Simulation summary

DFT (PBE) gives Lu2Co3Ga9 (Cmcm) a volume per atom of 16 A^3/atom.
DFT (r2SCAN) gives rhombohedral CuAc$_{4}$HgGe$_{2}$ (R$\bar{3}$m) a heat of formation of -0.5 eV per atom.
SevenNet-0 (machine-learned potential) predicts that tetragonal Ru$_{2}$PtCuAl$_{2}$ (P4/mmm) has a volume per atom of 14 A^3/atom.
DFT (r2SCAN) gives zircon-type HfSiO$_{4}$ (strained +2.25% in shear between [100] and [001]) a calculated E$_{gap}$ of 6.0 eV. As measured, unstrained HfSiO4 (amorphous) has a band gap of 6.0 eV.
PBE+D3(BJ) gives orthorhombic tridymite (SiO$_{2}$) (C222$_{1}$) ((001)-plane biaxial strain: +1.2%) an E(ε) − E(0) of 1.025 meV/atom and a mean in-plane stress (negative in compression) of 1.005 GPa.
DFT (PBE) predicts that rhombohedral KNbO$_{3}$ (R3m) (-1.6% uniaxial deformation along [11$\bar{2}$0]) has a volume per atom of 13 A^3/atom. Measurements on unstrained KNbO3 (P4mm) find a volume of 12.98 Å³/atom (diffraction).
DFT (LDA) predicts that monoclinic Cd$_{2}$Mn$_{3}$O$_{8}$ (C2/m) ((010)-plane biaxial strain: -3%) has a first-shell O bond distance (max.) of 1.971 Å and a lattice strain perpendicular to the (010) planes of 2.615 %.
PET-OMat-S (machine-learned potential) gives tetragonal ZnSnP$_{2}$ (P$\bar{4}$m2) a volume per atom of 23 A^3/atom.
DFT (PBEsol) predicts that orthorhombic Sn$_{2}$GeSiO$_{8}$ (Cmm2) ((010)-plane biaxial strain: -1.2%) has an electron band mass of 0.25 m_0.
SevenNet-l3i5 (machine-learned potential) predicts that trigonal Hg$_{2}$Mn$_{4}$Se$_{5}$Te (P3m1) has a G$_{Hill}$ of 9.36 GPa, an aggregate Young's modulus Y (VRH) of 26.18 GPa, an elastic stiffness coefficient c$_{11}$ of 59.91 GPa, an elastic stiffness coefficient c$_{12}$ of 43.84 GPa, an elastic stiffness coefficient c$_{13}$ of 34.84 GPa and an elastic stiffness coefficient c$_{33}$ of 49.01 GPa.
PET-OMat-S (machine-learned potential) gives rhombohedral W$_{3}$CP$_{2}$ (R32) a compression modulus of 266 GPa.
HSE06@PBE predicts that t-HfO$_{2}$ ((100)-plane biaxial strain: -2.4%) has a calculated lowest direct band-gap energy E$_{dir}$ of 6.463 eV. Measurements on unstrained HfO2 (phase not stated) find a smallest direct gap of 5.9 eV.
PET-OMat-S (machine-learned potential) gives orthorhombic TiWO$_{5}$ (Amm2) ((001)-plane biaxial strain: +1.2%) a volume per atom of 14 A^3/atom.
PET-OMat-S (machine-learned potential) gives rhombohedral Ni$_{2}$OS (R$\bar{3}$m) a lowest zone-center optical phonon frequency (negative if imaginary) of 159.2 cm-1.
MACE-MPA-0 (machine-learned potential) gives rhombohedral Zn$_{2}$SnSiO$_{6}$ (R3) a volume per atom of 10 A^3/atom.
DFT (PBEsol) gives Cs2Pb2Cl3Br3 (Pmm2) a heat of formation of -1.5 eV per atom.